Calculated properties

Q: What does DFT-LDA give for a neutral Te-on-Zr antisite in ZrSnTe (space group P4/nmm) (24-atom cell)?
A: The N(E) within ~0.4 eV of E_F is 0.321 states/eV per atom.

Q: What does GGA-PBEsol give for the (100) surface of CsInSe3 (space group P21/c) (8.0 Å film)?
A: The average nearest-neighbor distance is 2.716 angstrom, the film thickness measured between the outermost atomic centers is 6.577 angstrom and the shortest nearest-neighbor distance is 2.414 angstrom.

Task: estimate the rev-vdW-DF2 result for a sheet of ZrSn2S6 (space group C2/m) (2 layers).
Answer: cleavage energy E_cl 0.30 J/m2

Task: estimate the GGA-PBEsol result for Ge3C (space group P-4m2).
Answer: N(E) within ~0.4 eV of E_F 0.142 states/eV per atom, arithmetic mean of the Voigt and Reuss shear moduli 63.67 GPa, VRH-averaged elastic modulus E 158.6 GPa, ΔE_mix vs. Fd-3m C and Fd-3m Ge 529.5 meV/atom, Hill-averaged Poisson ratio 0.246 and isotropic aggregate V_P 5.790 km/s

Task: estimate the GGA-PBE result for L10 PdZn.
Answer: unit-cell edge length a 2.914 angstrom, unit-cell edge length c 3.399 angstrom, ρ 9.885 g cm⁻³, average nearest-neighbor distance 2.671 angstrom and shortest nearest-neighbor distance 2.671 angstrom
In the lab, PdZn (P4/mmm) shows a = 2.899, c = 3.346 Å (diffraction).

Q: What does GGA-PBEsol give for a neutral F interstitial in rock-salt NaF (space group Fm-3m) (32-atom cell) (remark: doubtful)?
A: The total spin moment per cell is 1 Bohr magnetons.

Task: estimate the optB86b-vdW result for the (10-10) surface of cinnabar (HgS) (space group P3221) (11.9 Å film).
Answer: E_vac − E_VBM 6.03 eV
In experiments on HgS (phase not stated), the ionisation energy is 5.9 eV (photoelectric threshold).

Task: estimate the GGA-PBE result for Mo4Ge5Si3 (space group Pm).
Answer: N(E) within ~0.4 eV of E_F 0.130 states/eV per atom

Task: estimate the RPBE result for the (110) surface of Ta (space group Im-3m) (11.6 Å film).
Answer: WF 4.83 eV
In the lab, the (110) surface of Ta (Im-3m) shows a work function of 4.8 eV (bcc, single crystal, (110) face, thermionic emission).

Task: estimate the HSE06@PBE result for a neutral Al-on-In antisite in In2GaAlO6 (space group P-6m2) (30-atom cell).
Answer: calculated max. energy gap near E_F 3.095 eV and calculated electronic gap between occupied and empty levels 3.095 eV

Q: What does GGA-PBEsol give for a WZ gallium(III) arsenide(11-20) slab (4.0 Å thick layer)?
A: The E_vac − E_VBM is 5.53 eV.
Experiment gives GaAs (phase not stated) an ionisation energy of 5.47 eV (photothreshold).

Task: estimate the GGA-PBE result for an In dopant on a Si site (8-fold site) in ZrCuSi2 (space group P4/nmm) (1-in-16 replacement) (remark: doubtful: it includes the strain energy of another functional's geometry).
Answer: energy of substitution 1.16 eV

Q: What does GGA-PBE give for the (010) surface of Ge2BiSbTe5 (space group Cm) (12.3 Å film)?
A: The average nearest-neighbor distance is 2.824 angstrom, the film thickness measured between the outermost atomic centers is 10.01 angstrom and the shortest nearest-neighbor distance is 2.740 angstrom.

Q: What does MEAM (force field) give for a PtCu4(10-11) slab (space group R-3m) (4.5 Å thick layer)?
A: The surface energy per unit area is 1.41 J/m2.

Q: What does GGA-PBE give for the (11-20) surface of CaGe2 (space group P-3m1) (18.3 Å film)?
A: The average nearest-neighbor distance is 2.724 angstrom, the film thickness measured between the outermost atomic centers is 16.77 angstrom and the shortest nearest-neighbor distance is 2.514 angstrom.

Task: estimate the GGA-PBEsol result for a neutral Bi-on-Sb antisite in a sheet of SnBiSbS4 (28-atom cell) (remark: doubtful).
Answer: electron affinity 5.25 eV

Q: What does GGA-PBE give for a Bi dopant on a Si site in HfSiC2 (space group Cmc2_1) ((10-10) biaxial strain ε_∥ = +1.5% (ordered-cell indexing), 1 of 8 sublattice sites)?
A: The calculated max. energy gap near E_F is 0.504 eV and the calculated electronic gap between occupied and empty levels is 0.000 eV.

Task: estimate the PET-OMat-S (machine-learned potential) result for a Zn dopant on a Mn site in manganese phosphorus trisulfide (space group C2/m) (1-in-6 replacement) (remark: doubtful: it includes the strain energy of another functional's geometry).
Answer: energy of substitution -0.05 eV

Task: estimate the GGA-PBEsol result for a Ni3Sn2Sb2(001) slab (space group C2/m) (10.2 Å thick layer).
Answer: average nearest-neighbor distance 2.542 angstrom, film thickness measured between the outermost atomic centers 8.324 angstrom and shortest nearest-neighbor distance 2.446 angstrom

Task: estimate the GGA-PBE result for a Bi dopant on a Pb site in rock-salt lead(II) selenide (1-in-16 replacement).
Answer: unit-cell edge length a 6.206 angstrom, mean distance between the dopant and its 6 nearest neighbours 3.034 angstrom and change in average atomic volume -0.275 %

Task: estimate the GGA-PBEsol result for the (110) surface of SnS2 (space group I-42d) (13.6 Å film).
Answer: surface energy per unit area 0.60 J/m2

Q: What does GGA-PBE give for a slab cut parallel to the (010) plane of IrNiSi2 (approximately 12 Å thick, indexed in the ordered unit cell, with Co on the outermost Ir sites)?
A: The WF is 4.39 eV.

Q: What does GGA-PBEsol give for a (110) film of SiO2 (about 12 Å thick, with Se for the outermost O)?
A: The electron affinity is 3.88 eV.

Task: estimate the PW91 result for InGa3PSb3 (space group R3m) (remark: doubtful: it includes the strain energy of another functional's geometry).
Answer: ΔH_f -0.16 eV per atom

Task: estimate the revTPSS result for a C dopant on a B site in yttrium hexaboride (space group Pm-3m) (dopant: C, 8.33%).
Answer: N(E) within ~0.4 eV of E_F 0.166 states/eV per atom

Q: What does revPBE give for a neutral S vacancy (next to 3 W) in NbWS4 (space group P-6m2) (24-atom cell)?
A: The N(E) within ~0.4 eV of E_F is 0.419 states/eV per atom.

Task: estimate the DFT-LDA result for Mo2S3Se (space group R3m).
Answer: calculated max. energy gap near E_F 0.641 eV and calculated electronic gap between occupied and empty levels 0.641 eV
Experiment gives Mo2S3Se (alloy, P63/mmc) an optical gap of 1.79 eV (1 layer, photoluminescence).

Task: estimate the PET-OMat-S (machine-learned potential) result for Ni2InSb (space group Pmn2_1) (remark: doubtful: it relaxed to a cell whose proportions differ from the given one's by over 8%).
Answer: K_0 88 GPa

Task: estimate the GGA-PBE result for Mg8LaPr3 (space group P-4m2).
Answer: N(E) within ~0.4 eV of E_F 1.995 states/eV per atom, spin polarization near the Fermi level 53.49 %, maximum spin magnetic moment on a single atom 2.404 Bohr magnetons and ΔE_mix vs. Fd-3m Mg2Pr and Fd-3m Mg2La 2.206 meV/atom

Task: estimate the GGA-PBE result for a Ni2MnFe(110) slab (space group P4/mmm) (3.7 Å thick layer).
Answer: WF 4.47 eV

Q: What does DFT-LDA give for Ti4Fe8SnC3 (space group Pm-3m)?
A: The cell volume per atom is 10.2 Å³/atom.

Q: What does r2SCAN+SOC give for a thorium digermanide(110) slab (space group I4_1/amd) (7.1 Å thick layer) (remark: doubtful: it includes the strain energy of another functional's geometry)?
A: The surface energy per unit area is 0.89 J/m2.